First-principles data

Formula  Space group  System  Method  Result  experiment
Lu2Sc4WN8  C2/m  (001) surface  DFT (LDA)  surface energy 1.35 J/m2  -
monoclinic BaHf₆N₈  No. 13  -  r2SCAN+rVV10  density 10.39 g/cm³; energy above competing phases -3 meV/atom; cohesive energy 7.27 eV/atom; states at Fermi level 0.14 per eV per atom  -
tetragonal Ba₆Mg₁₉Al₄  No. 139  -  DFT-r2SCAN  energy of formation -0.11 eV/atom  -
orthorhombic La₂BiO₂  No. 63  -  r2SCAN+rVV10  net moment 0.00 μB/atom  -
In3AsS3  R-3m  -  r2SCAN+rVV10  net moment 0.00 μB/atom  -
orthorhombic NiP₂  No. 62  -  DFT-r2SCAN  volume 14.9 Å³/atom  NiP2 (C2/c): volume 14.50 Å³/atom (diffraction)
monoclinic SrPbV₂O₈  No. 15  -  r2SCAN+U  energy of formation -2.29 eV/atom  -
KVB2O6  Cmc21  -  DFT-r2SCAN  energy of formation -2.50 eV/atom  -
triclinic CuNiVO₄  No. 2  (011̄)-oriented surface, on: cation  r2SCAN+U  adsorption energy of H2O on a metal or metalloid ion -1.14 eV; adsorption energy of NH3 on a metal or metalloid ion -1.41 eV; adsorption energy of H2O on a metal or metalloid ion less that of NH3 0.27 eV  -
trigonal Sc₂HgB₃  No. 164  -  r2SCAN+rVV10  energy of formation -0.75 eV/atom  -
tetragonal SrAl₂Te₄  No. 97  -  r2SCAN+rVV10  density 4.66 g/cm³; energy above competing phases 13 meV/atom; cohesive energy 3.75 eV/atom  -
monoclinic Ag₂NiAlO₄  No. 10  -  DFT-r2SCAN  energy of formation -1.49 eV/atom  -